CeMoO₄Cl (Pc)
functional: r²SCAN+rVV10
V/N: 15.5 Å³ per atom
measured: volume = 15.71 Å³/atom (297 K, diffraction)

gadolinium aluminate perovskite (Pnma)
functional: HSE06+D3
lattice constant a: 5.249 Å
lattice parameter b: 7.368 Å
unit-cell edge length c: 5.199 Å
measured: a = 5.305, b = 7.449, c = 5.254 Å (295 K, diffraction, on the paper's own axes)

sillenite bismuth silicon oxide, based on the r2SCAN crystal structure
functional: G0W0 and the Bethe-Salpeter equation, for the lowest exciton, which may be dark or indirect
remark: estimated for the indirect exciton, with the direct one at 3.84 eV
calculated optical band gap: 3.53 eV
measured: band gap = 3.25 eV (300 K, photocurrent excitation)

Ni3TeO6 (R3)
functional: PBE0
lattice constant a: 5.103 Å
unit-cell edge length c: 13.792 Å
measured: a = 5.103, c = 13.755 Å (diffraction)

hcp scandium (P6₃/mmc)
functional: revTPSS
sound velocity, longitudinal: 5.75 km s⁻¹
transverse acoustic velocity: 3.31 km s⁻¹
ΘD: 378 K
measured: longitudinal speed of sound = 5.57 km/s, transverse speed of sound = 3.07 km/s (polycrystal, transducer transit time), Debye temperature = 359 K (hex, low-temperature value)

nickel niobate (Pbcn), structure from r2SCAN with a Hubbard U correction
functional: r²SCANh
calculated bandgap energy: 3.76 eV
measured: band gap = 2.2 eV (columbite-type orthorhombic)

B1 strontium selenide
functional: LAK
K0: 47 GPa
measured: bulk modulus = 43 GPa (rock-salt)

post-perovskite calcium iridate
functional: HSE06+D3
calculated bandgap energy: 1.29 eV
measured: band gap = 0.34 eV (post-perovskite, resistivity)

braunite (Mn₇SiO₁₂)
functional: DFT-PBEsol
K0: 179 GPa

C15 LuAl₂
functional: r²SCAN+rVV10
E_f: -0.55 eV atom⁻¹

Rb₂Zn₃(SeO₃)₄ (P2₁/c)
functional: LAK
V/N: 17.5 Å³ per atom
measured: volume = 17.32 Å³/atom (293 K, diffraction)

Rb₂In₂(Te₄O₁₀)(TeO₃)₂ (P1̄), based on the r2SCAN crystal structure
functional: HSE06 with spin-orbit coupling
calculated lowest direct bandgap: 4.37 eV

Ce-Rh-In compound CeRhIn₅ (P4/mmm)
functional: revPBE+D3
lattice constant a: 4.632 Å
unit-cell edge length c: 7.456 Å
measured: a = 4.652, c = 7.542 Å (x-ray diffraction)

perovskite potassium cobalt trifluoride (Pm3̄m)
functional: BLYP
highest zone-centre mode frequency (LO/TO splitting included): 447 1/cm

titanium mononitride
functional: r²SCAN+D4
remark: the same as its TO mode, since it is a metal in this method
long-wavelength LO phonon frequency ωLO: 530 1/cm

β-K2SO4-type thallium(I) selenate
functional: LAK
lattice constant a: 8.076 Å
lattice parameter b: 6.085 Å
unit-cell edge length c: 11.074 Å
measured: a = 7.939, b = 6.084, c = 10.965 Å (diffraction, on the paper's own axes)

antimony selenoiodide (Pnma)
functional: HSEsol
lattice constant a: 8.730 Å
lattice parameter b: 4.102 Å
unit-cell edge length c: 10.479 Å
measured: a = 8.698, b = 4.127, c = 10.412 Å (diffraction, on the paper's own axes)

CsCl-type cobalt aluminide
functional: MS2
E_f: -0.56 eV atom⁻¹
measured: formation enthalpy = -108.4 kJ/mol (B2)

BaTiSi₃O₉ (P6̄c2)
functional: vdW-DF3-opt2
V/N: 13.5 Å³ per atom
measured: volume = 13.31 Å³/atom (diffraction)

calcium metavanadate (C2/m)
functional: LAK
V/N: 14.1 Å³ per atom

tetragonal γ-lithium aluminum oxide
functional: PBE0
V/N: 10.4 Å³ per atom
measured: volume = 10.43 Å³/atom (345 K, diffraction)

IrS2 (Pnma), on the r2SCAN structure
functional: LC-ωPBE
calculated bandgap energy: 5.58 eV
measured: optical gap = 0.9 eV (orthorhombic, polycrystal, p-type)

Fe₂MnSi (iron manganese silicide) (Fm3̄m)
functional: PBE+D3
remark: in its own antiferromagnetic order
net magnetic moment μ: 0.00 μ_B/atom
measured: saturation moment per atom = 0.4625 μB (2 K, spontaneous magnetization)

Ca-Mg compound CaMg₂ (P6₃/mmc)
functional: DFT-HSE06
E_f: -0.12 eV atom⁻¹
measured: formation enthalpy = -40.2 kJ/mol (Laves phase, 298 K, Sn solution calorimetry)

alpha-potassium nitrate (Pnma)
functional: B3LYP
calculated lowest direct bandgap: 5.28 eV

KTP-type rubidium titanyl phosphate
functional: AM05
K0: 81 GPa

BGSe (Pc)
functional: SCAN
E_f: -0.97 eV atom⁻¹

AlB2-type hafnium diboride
functional: PBEsol, at 300 K with vibrations, on the crystal relaxed again in that
V/N: 9.8 Å³ per atom
measured: volume = 9.90 Å³/atom (diffraction)

3R-silver indium oxide, based on the r2SCAN crystal structure
functional: PBE0
calculated bandgap energy: 2.32 eV
measured: band gap = 2.1 eV (3-layer polytype, powder, diffuse reflectance)

Ag₂In₂GeSe₆ (Cc)
functional: DFT-r2SCAN
E_f: -0.47 eV atom⁻¹

KSb (potassium antimonide) (P2₁/c), structure from r2SCAN with the rVV10 vdW correction
functional: DFT-HSE06
calculated lowest direct bandgap: 1.25 eV
measured: band gap = 0.9 eV

PdH (Fm-3m)
functional: r²SCAN0
elastic modulus C33: 222 GPa
elastic modulus C44: 70.1 GPa
elastic modulus C66: 70.1 GPa